DFT results

PET-MAD-S 1.6+D3(BJ) (machine-learned potential) gives CHN₅O₃ in Cc (ε_[001] = -1.6%, uniaxial) a mean atomic volume of 11.0 A^3/atom. Experiment gives unstrained CHN5O3 (Cc) a volume of 11.22 Å³/atom (173 K, diffraction).

PET-MAD-S 1.6 (machine-learned potential) predicts that 3R-GaCuO₂ has a mean atomic volume of 10.9 A^3/atom. In the lab, it shows a volume of 11.32 Å³/atom (diffraction).

WC gives W₃Si₅C₈ in P3m1 a mean density of states in a window of roughly ±0.4 eV centred on EF of 0.367 states/eV per atom.

optB88-vdW predicts that Hf4Ru5In in P4/mmm has an E_form of -0.72 eV atom⁻¹.

DFT (r2SCAN) gives MoTa₅Si₈ in Amm2 a mean density of states in a window of roughly ±0.4 eV centred on EF of 0.384 states/eV per atom.

DFT (LDA) predicts that ZnHg₂Se₂Te in I4̄m2 has a mean atomic volume of 27.3 A^3/atom.

GW (G₀W₀@PBEsol) predicts that CsCl-type CoSi in Pm-3m has a calculated Eg of 0.00 eV.

DFT-PBEsol gives B1 YN (strained +2.25% in shear between [001] and [110]) a strain energy per atom of 2.864 meV atom⁻¹ and a stress in shear of 2.839 GPa.

DFT (r2SCAN) gives HfSc₂SrO₆ in P4/mmm a mean atomic volume of 12.6 A^3/atom.

AM05 predicts that Pb₄MnNi₃La₂ in P4̄m2 (remark: not the ground state) has a calculated Eg of 0.00 eV.

r²SCAN+D3(BJ) predicts that γ-SeO₂ has an average electron effective mass of 0.88 m_e.

DFT-PBEsol predicts that WNb₃C₂N₂ in P3m1 has a mean atomic volume of 10.5 A^3/atom.

DFT-PBEsol gives Ga₇P₂As₄Sb in R3m a mean atomic volume of 22.7 A^3/atom.

HSEsol gives TaSe₅ in Cmcm ((100) in-plane biaxial strain of +0.5%) a calculated Eg of 0.00 eV.

DFT-PBEsol gives TaNiSr₂O₆ in Fm3̄m (spins antiparallel between neighbouring (001) planes) a mean density of states in a window of roughly ±0.4 eV centred on EF of 0.174 states/eV per atom, a highest spin moment of any atom of 0.800 Bohr magnetons and a relative energy E_rel (FM-initialized state taken as zero) of -1.27 meV per Ni atom.

SevenNet-l3i5 (machine-learned potential) gives Al₆ScBP₈ in P3m1 (remark: without LO-TO splitting) an ω_max(Γ) of 710 cm^-1.

DFT-PBEsol gives Au₃V in I4/mmm (remark: not the ground state) an E_form of 0.03 eV atom⁻¹.

SevenNet-l3i5 (machine-learned potential) predicts that Cu₄Pt₃Co in C2/m has an E_form of -0.09 eV atom⁻¹.

r²SCAN+D3(BJ) predicts that 3R-MoSe₂ has a mean atomic volume of 20.5 A^3/atom.

hybrid DFT (HSE06) gives TaNbN2 in Pmma a calculated Eg of 0.00 eV.

hybrid DFT (HSE06) gives SnHf₃ in Pm3̄n (remark: without LO-TO splitting) an ω_max(Γ) of 217 cm^-1.

DFT (r2SCAN) predicts that SnGe₅S₂Se₄ in C2/m has a unit-cell edge length a of 17.62 Å, a lattice parameter b of 3.904 Å, a lattice constant c of 8.365 Å, a mass density of 5.136 g/cc, an average nearest-neighbor distance ⟨dNN⟩ of 2.628 Å and an interaxial angle β in the conventional cell of 104.5 deg.

DFT (LDA) gives In₂BaO₄ in R3̄m a calculated Eg of 0.87 eV. Measurements on In2BaO4 (monoclinic, P21/c) find a band gap of 2.8 eV (powder, diffuse reflectance).

SevenNet-0 (machine-learned potential) predicts that Hf₃SrBa₂O₉ in P4/mmm (remark: without LO-TO splitting) has an ω_max(Γ) of 769 cm^-1.